DFT results

crystal	symmetry	case	method	average volume per atom [A^3/atom]	measured
V3W5	Im-3m	-0.75% (110) biaxial strain	PBEsol	14.5	-
Ba2TeH2	I4/mmm	-	r2SCAN	27.0	-
ordered Sn0.25Si0.75	R-3m	+1.5% (0001) biaxial strain	CHGNet 0.3.0 (machine-learned potential)	24.2	-
Mg2GaPN4	Pmn21	-	PBEsol	11.0	-
Ca2PF	Pmmn	-	PBEsol	20.7	-
Ta5Ni	P-1	-	PBEsol	16.5	-
ZrNb2WP4	Pmm2	-	r2SCAN	16.2	-
ScAu4In	Cmmm	-	HSE06	18.5	-
Y3AgZn2	P4/mmm	-	vdW-DF2	24.6	-
SrScPt2Ga2	P-3m1	-	SCAN+rVV10	20.1	-
RuNi2Cu	P-6m2	uniaxial strain ∥ [1-100]: -2.25%	r2SCAN	11.6	-
Ti2CO	P4/mmm	-	HSE06	9.7	-
BTaO4	F-43m	-	HSEsol	18.0	BTaO4 (I41/amd): volume = 8.82 Å³/atom (diffraction)
SnSiC	P-3m1	uniaxial strain ∥ [1-100]: +3%	SevenNet-0 (machine-learned potential)	20.5	-
antiperovskite Ca3SnO	Pm-3m	+2.25% (110) biaxial strain	PBEsol	22.6	unstrained Ca3SnO (Pm-3m): volume = 22.59 Å³/atom (diffraction)
LaCu2BiO2Se2	P4mm	+1.5% (100) biaxial strain	r2SCAN+D3(BJ)	17.7	-